beta-Li2SO4 in P21/c by r2SCAN (remark: doubtful) -> c-axis lattice parameter 8.212 Å; vs observed: c = 8.239 Å (diffraction, on the paper's own axes)
CdZnO₂ in P3m1 by SevenNet-0 (machine-learned potential) -> elastic stiffness coefficient c44 20.18 GPa, Poisson's ratio (Voigt–Reuss–Hill average) 0.390, polycrystalline longitudinal sound velocity 4.852 km s⁻¹, transverse wave speed cT in a polycrystalline solid 2.061 km s⁻¹, Debye temperature ΘD from the average sound velocity 283.7 K
Ga₂AlAs₃ in Imm2, neutral Ga_Al, 30-atom cell by HSE06@PBE -> calculated max. energy gap near EF 1.523 eV, calculated energy gap between occupied and unoccupied states 1.523 eV
Sn3N4 in P31c, neutral Sn vacancy (site 1 of 2), 28-atom cell by PBE0 -> calculated max. energy gap near EF 1.958 eV, calculated energy gap between occupied and unoccupied states 1.958 eV, total magnetic moment per cell 4 μ_B, maximum spin magnetic moment on a single atom 0.745 μ_B; vs observed: undoped Sn3N4 (γ, spinel, Fd-3m): band gap = 1.55 eV
KSrCO₃F in P6̄m2, (112̄0) face, 5.2 Å film by r2SCAN+D3(BJ)-ATM -> VBM depth below vacuum 5.51 eV
LaO in Fm3̄m, (110) face, 10.8 Å film by PBEsol -> mean distance to the closest neighbouring atom 2.467 Å, slab thickness d between the centres of the outermost atoms 8.948 Å, shortest nearest-neighbor distance 2.399 Å
FePtSi2 in P21, (001) surface, 4.7 Å film by PET-OMat-S (machine-learned potential) -> surface energy 0.94 J/m2
Li₂CaSiO₄ in I4̄2m, Ge_Si, 1 in 4 by MACE-MPA-0 (machine-learned potential) -> energy of substitution 3.51 eV
Cu₂AlGaO₄ in P3̄m1, Na_Cu, 1 in 8 by PBE -> energy of substitution -0.96 eV
MgZn₅O₆ in Cm, Sn_Zn (site 1 of 5), 1 in 15 by PBEsol -> a-axis lattice constant 11.95 Å, b-axis length 3.263 Å, c-axis lattice parameter 7.728 Å, doped-site bond distance d_avg, averaged over the 4 nearest neighbours 2.237 Å, volumetric strain based on volume per atom 2.374 %
Sr₃Ti₂RuO₉ in P3̄m1 by MACE-MPA-0 (machine-learned potential) -> ΔHf -2.84 eV atom⁻¹
Sb₄S₃Te₃ in P2₁/m by PBE+D3(BJ) -> me* 0.21 m_e
In₃AlGaN₂As₃ in Cm, (010) face, 3.9 Å film by PBE -> surface energy 0.32 J/m2
TiTaSi4 in F222 by r2SCAN -> cell volume per atom 14.2 Å³ per atom
GaAl7N8 in Cm, neutral N vacancy (site 8 of 8), 32-atom cell by HSE06 (remark: doubtful) -> total magnetic moment per cell 0.500 μ_B, maximum spin magnetic moment on a single atom 0.051 μ_B
alpha-CsCl, neutral Fᵢ, 32-atom cell, Cl-rich by r2SCAN -> energy of formation -0.57 eV
MoPt, (100) film, about 11 Å thick ({0001} on the underlying hexagonal axes), with Ti for the outermost Mo by PBE -> workfunction 4.67 eV
RuIn3 in P42/mnm by PBE -> calculated smallest direct gap 0.600 eV
ScAgS₂ in R3m, (112̄0) face, 3.7 Å film by PBEsol -> surface energy 0.46 J/m2
Ge₂Si in C2/c, (001) face, 6.5 Å film, hydrogen-capped by PBEsol -> VBM depth below vacuum 4.68 eV
GaB₃N₃As in Cm, two-dimensional (2D) nanosheet, 1 layer by PBE+D3(BJ) (remark: doubtful) -> EA 2.96 eV
α-Cr₂O₃ by PBEsol -> maximum spin magnetic moment on a single atom 2.130 μ_B; vs observed: ordered moment = 2.76 μB (corundum, for Cr, extrapolated to 0 K)
CoNiCu2 in Pmmm by PBEsol -> cell volume per atom 10.9 Å³ per atom
TaWN₂ in Pmm2 by r2SCAN -> a-axis lattice constant 2.881 Å, b-axis length 8.690 Å, c-axis lattice parameter 5.015 Å